Simulation summary

Task: estimate the PW91 result for tetragonal Fe3Co2Ni (P4/mmm, no. 123).
Answer: density of states within about 0.2 eV of the Fermi level 1.066 states/eV per atom, spin polarisation near the Fermi level -70.52 % and largest spin moment on one atom 2.813 μB

Q: What does DFT-PBEsol give for cubic MnSe (Fm-3m, no. 225) (at 3 GPa)?
A: The density of states within about 0.2 eV of the Fermi level is 0.627 states/eV per atom, the mean Fermi velocity is 5.673 10⁵ m/s, the spin polarisation near the Fermi level is -26.73 %, the shear modulus (Hill average) is 40.41 GPa, the Young's modulus (Hill average) is 101.0 GPa and the elastic constant C11 is 164.9 GPa.

Q: What does PBE+D3(BJ) give for trigonal Se (P3_121, no. 152) ((0001) biaxial strain, ε = -3%)?
A: The calculated smallest direct gap is 0.184 eV.
Experiment gives unstrained Se (P3221) a smallest direct gap of 1.95 eV (at an unstated temperature).

Q: What does DFT-PBE give for monoclinic TiTaGeSi3 (C2, no. 5) (at 4.5 GPa)?
A: The density of states within about 0.2 eV of the Fermi level is 0.260 states/eV per atom.

Q: What does DFT-PBEsol give for orthorhombic Pt2Pd2GeNi (Pmmm, no. 47)?
A: The density of states within about 0.2 eV of the Fermi level is 0.875 states/eV per atom, the spin polarisation near the Fermi level is -37.44 % and the largest spin moment on one atom is 0.641 μB.

Task: estimate the DFT-PBE result for tetragonal Ta2CN (P4/nmm, no. 129) ((100) biaxial strain, ε = +1%).
Answer: volume 11.2 Å³/atom

Task: estimate the MACE-MPA-0 (machine-learned potential) result for orthorhombic WTiO4 (Cmmm, no. 65) ([001] axis strained uniaxially by -0.5%) (remark: doubtful: it relaxed to a cell whose proportions differ from the given one's by over 8%).
Answer: volume 11.5 Å³/atom

Task: estimate the EAM (force field) result for Co2PdPtNi2 (P3m1) (-1.6% uniaxial strain along [0001]).
Answer: volume 12.3 Å³/atom